Simulation summary

LiSc7Mg2 (P-6m2); PBE; largest local moment 0.24 μ_B; volume magnetization μ_0M 0.11 T; absolute spin polarisation at the Fermi level 9 %; min(E_non-FM) − E_FM 0.0 meV per magnetic atom
Cs2MnV2O6Cl2 (Cmm2, #35); r2SCAN+U; largest local moment 4.07 μ_B; volume magnetization μ_0M 0.00 T; min(E_non-FM) − E_FM -16 meV per magnetic atom
Rb3CrI5F (Pm); r2SCAN+rVV10; largest local moment 2.62 μ_B; volume magnetization μ_0M 0.00 T; min(E_non-FM) − E_FM -6.7 meV per magnetic atom
RuV2O6 (P42/mnm); r2SCAN; largest local moment 0.78 μ_B; volume magnetization μ_0M 0.00 T; absolute spin polarisation at the Fermi level 100 %
manganese monogermanide (P6/mmm, #191); r2SCAN; largest local moment 3.32 μ_B; volume magnetization μ_0M 1.12 T [experimental value: MnGe (P213): ordered moment 1.81 μB (for Mn, in a model of a helix of constant moment, at 1.8 K, by neutron diffraction, on a powder); MnGe (cubic B20 (FeSi type), P213): saturation moment per atom 1 μB (ceramic, high-field magnetisation)]
HgCr(BF4)2 (P-1, #2); r2SCAN+rVV10; largest local moment 2.91 μ_B; volume magnetization μ_0M 0.00 T; min(E_non-FM) − E_FM -130 meV per magnetic atom
Ba3CuO5 (I4/mcm, #140); r2SCAN; largest local moment 1.00 μ_B; volume magnetization μ_0M 0.23 T; absolute spin polarisation at the Fermi level 100 %; min(E_non-FM) − E_FM 12 meV per magnetic atom
Cr2VSe3 (P63/mcm, #193); r2SCAN; largest local moment 3.58 μ_B; volume magnetization μ_0M 0.00 T; absolute spin polarisation at the Fermi level 0.0 %; min(E_non-FM) − E_FM -73 meV per magnetic atom
YFe(BO3)2 (P-31c, #163); r2SCAN+U; largest local moment 4.09 μ_B; volume magnetization μ_0M 0.00 T; min(E_non-FM) − E_FM -4 meV per magnetic atom
CoCrO3 (R32); PBE; largest local moment 2.17 μ_B; volume magnetization μ_0M 0.00 T; min(E_non-FM) − E_FM -34 meV per magnetic atom
Co3H (P63/mmc, #194); r2SCAN; largest local moment 2.00 μ_B; volume magnetization μ_0M 1.74 T; absolute spin polarisation at the Fermi level 59 %; min(E_non-FM) − E_FM 147 meV per magnetic atom
Mn2O2(SeO4) (C2, #5); r2SCAN; largest local moment 3.18 μ_B; volume magnetization μ_0M 0.00 T; min(E_non-FM) − E_FM -70 meV per magnetic atom
MnPtF6 (R-3, #148); r2SCAN; largest local moment 4.07 μ_B; volume magnetization μ_0M 0.00 T; min(E_non-FM) − E_FM -13.6 meV per magnetic atom
CoBeB (Cmcm); r2SCAN; largest local moment 0.54 μ_B; volume magnetization μ_0M 0.00 T; absolute spin polarisation at the Fermi level 0.0 %; min(E_non-FM) − E_FM -8 meV per magnetic atom
Cs2PdIrO4 (Amm2, #38); r2SCAN; largest local moment 1.16 μ_B; volume magnetization μ_0M 0.00 T; min(E_non-FM) − E_FM -22 meV per magnetic atom
Cs3NiO2(CO3) (P-1, #2); r2SCAN+U; largest local moment 0.79 μ_B; volume magnetization μ_0M 0.00 T; min(E_non-FM) − E_FM -2 meV per magnetic atom
KCr3S5 (C2/m, #12); r2SCAN; largest local moment 2.80 μ_B; volume magnetization μ_0M 0.00 T; min(E_non-FM) − E_FM -42.9 meV per magnetic atom
Mn2Ir (Pnma); r2SCAN; largest local moment 3.68 μ_B; volume magnetization μ_0M 0.00 T; absolute spin polarisation at the Fermi level 0.0 %; min(E_non-FM) − E_FM -348 meV per magnetic atom
Chinese purple (P2/m, #10); r2SCAN; largest local moment 0.68 μ_B; volume magnetization μ_0M 0.00 T; min(E_non-FM) − E_FM -6.9 meV per magnetic atom
K3Ni2F8 (Amm2, #38); r2SCAN+U (remark: the magnetic order is undecided); largest local moment 1.73 μ_B; volume magnetization μ_0M 0.00 T; min(E_non-FM) − E_FM -48 meV per magnetic atom
MnU2O6 (Immm, #71); r2SCAN+U; largest local moment 4.36 μ_B; volume magnetization μ_0M 0.00 T; min(E_non-FM) − E_FM -2.3 meV per magnetic atom
NiPuO2(OH)4·2H2O (I4, #79); r2SCAN+rVV10; largest local moment 1.96 μ_B; volume magnetization μ_0M 0.33 T; min(E_non-FM) − E_FM 16 meV per magnetic atom
U2C3N (C2/m, #12); r2SCAN; largest local moment 1.26 μ_B; volume magnetization μ_0M 0.00 T; absolute spin polarisation at the Fermi level 0.0 %
KFe3SiO7 (P312, #149); r2SCAN; largest local moment 3.77 μ_B; volume magnetization μ_0M 0.00 T; min(E_non-FM) − E_FM -329 meV per magnetic atom